DFT results

According to HSE06 hybrid DFT, alpha-quartz GeO2 in No. 152 has a computed least direct gap of 5.53 eV. In the lab, it shows a band gap of 6.6 eV (hexagonal, quartz type).

At the HSE06 hybrid DFT level, orthorhombic CsC2N3 in No. 57 shows a computed least direct gap of 5.60 eV and a computed band gap with spin-orbit coupling of 5.54 eV.

At the HSE06 hybrid DFT level, Bi2GeO5 in C2/m shows a computed least direct gap of 4.12 eV. Experiment gives Bi2GeO5 (orthorhombic, Cmc21) an optical gap of 3.35 eV (powder, nanostructure, from absorption edge near 370 nm, nanosheet microflowers, UV-vis diffuse reflectance).

At the HSE06 hybrid DFT level, tetragonal CrTaO4 (chromium tantalum oxide) in No. 109 shows a computed least direct gap of 4.06 eV, a density of 7.59 g/cm³ and an energy above competing phases of -17 meV/atom. Measurements on CrTaO4 (alloy, P42/mnm) find a band gap of 2.82 eV (UV-vis diffuse reflectance).